Calculated properties

Compound & Space group & Functional & Result & experiment \\
\hline
CuTaS3 & P21/m & r2SCAN+rVV10 & Ta quadrupolar coupling magnitude 878 MHz; Ta NQR frequency ν_NQR (highest line) 185 MHz & - \\
KLiPa2Se5 & I4/mcm & r2SCAN+rVV10 shifted to the HSE06 gap & RI (long-wavelength limit) 3.58; optical dielectric constant 12.8; refractive index n (λ = 589 nm) 2.67; optical birefringence (λ → ∞) 1.447; refractive-index anisotropy at 589 nm 0.004; threshold energy for direct absorption of 1 per micrometer 0.76 eV & - \\
CsGdW2O8 & P-3m1 & r2SCAN & asymptotic Curie temperature -1.1 K & - \\
rhombohedral InSe & - & r2SCAN+rVV10 & me* 0.12 m_0 & electron mass 0.08 m_e (gamma-rhombohedral, along c, quoted measured value from earlier work) \\
TiCu4ZnIn2 & P4/mmm & r2SCAN & net magnetization 0.00 μ_B/atom & - \\
C12H22CdCl2N4S2 & P-1 & r2SCAN+rVV10 & elastic modulus c44 11.3 GPa; elastic modulus c55 4.0 GPa; elastic modulus c66 10.8 GPa; elastic modulus c14 6.5 GPa; elastic modulus c15 -2.1 GPa; elastic modulus c16 -8.7 GPa & - \\
La2Rh3PdSb4 & P-4m2 & r2SCAN & unscreened Drude ħω_p 3.86 eV; unscreened plasma energy (minimum over polarisation directions) 2.84 eV; position of the lowest plasmon resonance 14.87 eV; solar-weighted absorptance of an optically thick sample 48 %; visible light transmittance of a 10 nm film 36 %; spectral extent of optical hyperbolicity 0.00 eV & - \\
Ca2Pt2Al3 & C2/m & r2SCAN & ⟨V_Bader⟩(Ca) 14.3 Å^3; ⟨V_Bader⟩(Pt) 37.3 Å^3; ⟨V_Bader⟩(Al) 12.7 Å^3 & - \\
Ca2Rh4ZnGa3 & P-4m2 & r2SCAN & volume-specific absorption cross-section σ_abs/V of a small sphere in H₂O (400–700 nm) 21 μm²/μm³; volume-specific absorption cross-section σ_abs/V of a small sphere in H₂O (700–1350 nm) 5.2 μm²/μm³ & - \\
Tl2U3WO12 & P-1 & r2SCAN+U & ⟨V_Bader⟩(Tl) 36.8 Å^3; ⟨V_Bader⟩(U) 15.3 Å^3; ⟨V_Bader⟩(W) 8.5 Å^3; ⟨V_Bader⟩(O) 16.3 Å^3 & - \\
SrMg3Rh2 & P6/mmm & r2SCAN & average Bader charge of Sr 1.31 e; average Bader charge of Mg 1.37 e; average Bader charge of Rh -2.71 e & - \\
GeSb4Se7 & P-3m1 & GW (G0W0@HSE06) & theoretical minimum direct band gap 0.52 eV; quasiparticle renormalization factor Z at the VBM 0.77; quasi-particle pole strength at the conduction band bottom 0.79; theoretical E_gap with SO coupling 0.42 eV; theoretical direct band gap with SOC 0.42 eV & - \\
ZnInAlTe4 & I-4 & r2SCAN+rVV10 & elastic modulus c11 50.2 GPa; elastic modulus c12 22.4 GPa; elastic modulus c13 27.5 GPa; elastic modulus c33 49.4 GPa; elastic modulus c44 27.8 GPa; elastic modulus c66 24.5 GPa & - \\
Co5ZnAl2B2 & P4/mbm & r2SCAN & ΔHf -0.29 eV/atom & - \\
Nb5Ir4Pt & P4/mmm & r2SCAN & (ρλ)_max (worst transport axis) 10.8 ×10⁻¹⁶ Ω m² & - \\
La2ScNiRh2Sn3 & Amm2 & r2SCAN & mean atomic volume 21.4 Å³/atom & - \\